Simulation summary

compound	symmetry	system	functional	remark	result	measured
TlSe-type InGaTe2	-	pressurized to 4 GPa	PBEsol	-	calculated bandgap 0.0 eV	-
Ti2Ru3RhAl2	I-4m2	-	PBEsol	without LO-TO splitting	highest-frequency Γ mode without LO–TO splitting 387 cm-1	-
Mg3InAlS6	R3m	-	PET-OMat-S+D3(BJ) (machine-learned potential)	-	softest optical mode frequency at q = 0 (negative if unstable) 27.32 cm-1	-
CdHgS2	R3m	-	r2SCAN	-	softest optical mode frequency at q = 0 (negative if unstable) 20.44 cm-1	-
ZrTaAlC	P6_3mc	in the TiTaAlC lattice	r2SCAN+SOC	-	density of states within about 0.2 eV of the Fermi energy 0.285 states/eV per atom	-
LuAuSTe	R-3m	-	rVV10	without LO-TO splitting	highest-frequency Γ mode without LO–TO splitting 284 cm-1	-
zinc molybdate	I4_1/a	-	LDA	doubtful: it relaxed to a cell whose proportions differ from the given one's by over 8%	volume per atom 10 Å^3/atom	ZnMoO4 (P-1): volume = 14.27 Å³/atom (diffraction)
V5Ni	Cmmm	pressurized to 3 GPa	HISS	-	calculated bandgap 0.0 eV	-